DFT results

Pd₃Au (space group #221), lattice parameters set to Cu₃Au values | PET-OMat-S (machine-learned potential) | minimum optical phonon frequency ω_min at the Γ point (imaginary modes negative) 172.8 cm⁻¹
GeSi₂ (space group #156), uniaxial strain ∥ [0001]: +2%, transverse dimensions constant | r²SCAN | reciprocal of the direction-averaged inverse hole effective mass 0.174 m₀ | elastic strain energy 4.909 meV per atom | uniaxial normal stress (compression negative) 3.705 GPa
vacancy-ordered double perovskite Rb₂WCl₆ | PET-MAD-S 1.6 (machine-learned potential) | cell volume per atom 27.0 A^3/atom; vs experiment: volume 27.42 Å³/atom (293 K, diffraction)
lithium oxide (space group #224) | r²SCAN | minimum optical phonon frequency ω_min at the Γ point (imaginary modes negative) -94.10 cm⁻¹
NiAl7 (space group P-6m2), +0.75% biaxial strain in the (0001) plane | PET-OMat-S (machine-learned potential) | cell volume per atom 15.6 A^3/atom
VReS₄, isolated sheet, isotropic in-plane strain of -2% | r²SCAN (remark: doubtful) | m_e* 0.63 m₀
TaNbO₅ (space group #11), sheared by +3.38% between the [100] and [010] axes | PET-OMat-S (machine-learned potential) | elastic strain energy 2.708 meV per atom | stress in shear 1.773 GPa
CoCaCr₄O₈ (space group #216) | PET-OMat-S (machine-learned potential) (remark: not the ground state) | Hill-averaged shear modulus G_H 54.94 GPa | VRH Young's modulus 147.5 GPa | elastic stiffness coefficient c11 205.8 GPa | elastic stiffness coefficient c12 130.7 GPa | elastic stiffness coefficient c44 70.90 GPa | Poisson's ratio ν_H in the Hill approximation 0.342
Ni2InSb (space group P21), at 9 GPa | LDA | N(E) within ~0.2 eV of E_F 0.415 states/eV per atom
La₂ScAlO₆ (space group #123) | PBE (remark: doubtful) | reciprocal of the direction-averaged inverse hole effective mass 1.181 m₀
Fe₅CoNi₂B₈ (space group #6), uniaxial strain ε = +1% along [100] | PBEsol | N(E) within ~0.4 eV of E_F 0.629 states/eV per atom | spin polarization ratio near the Fermi energy -48.12 % | largest local magnetic moment (spin contribution) 1.032 μ_B | elastic strain energy 0.450 meV per atom | uniaxial normal stress (compression negative) 2.081 GPa
ScSnGeSbSe₅ (space group #156) | optB88-vdW | calculated E_gap 0.56 eV
rock-salt magnesium sulfide, under biaxial strain of +2.25% in the (111) plane | PBEsol | static dielectric constant ε_0 16.5; vs experiment: unstrained MgS (rock salt, Fm-3m): static permittivity 11
NbW₂MoSi₈ (space group #10) | PET-MAD-S 1.6 (machine-learned potential) | cell volume per atom 13.6 A^3/atom
Na₂PtO₂ (space group #71) | PET-OMAD-S (machine-learned potential) | cell volume per atom 13.6 A^3/atom; vs experiment: volume 13.71 Å³/atom (diffraction)
ordered PbZr₀.₅Ti₀.₅O₃ (space group #160), under biaxial strain of -0.8% in the (0001) plane | LDA | calculated E_gap 2.49 eV
Ga₅AlSb₆ (space group #21), under biaxial strain of -4.5% in the (001) plane | PET-MAD-S 1.6 (machine-learned potential) | cell volume per atom 27.6 A^3/atom
RhCuAl₄ (space group #123) | WC | N(E) within ~0.2 eV of E_F 0.472 states/eV per atom
clinopyroxene magnesium metagermanate (space group #15), P = 1.5 GPa | PBEsol+D3(BJ) | m_e* 0.34 m₀
Hf₃Ru₃BiAsP (space group #174), P = 10 GPa | LDA | calculated E_gap 0.00 eV
Si3N4 (space group Fd-3m), on the lattice of Ge3N4 | PBEsol | static dielectric constant ε_0 17.6; vs experiment: unstrained Si3N4 (phase not stated): static permittivity 7.5 (300 K)
MoCo9 (space group P-6m2), -1.6% biaxial strain in the (0001) plane | SevenNet-0 (machine-learned potential) | elastic strain energy 7.418 meV per atom | avg. in-plane stress (+ = tension) -6.213 GPa
TaWMoN3 (space group P3m1), -1% biaxial strain in the (0001) plane | PBE | ε_zz (z normal to the (0001) plane) 0.691 %
WHfS₂Te₂ (space group #187), under biaxial strain of +0.5% in the (0001) plane | rev-vdW-DF2 | N(E) within ~0.2 eV of E_F 0.471 states/eV per atom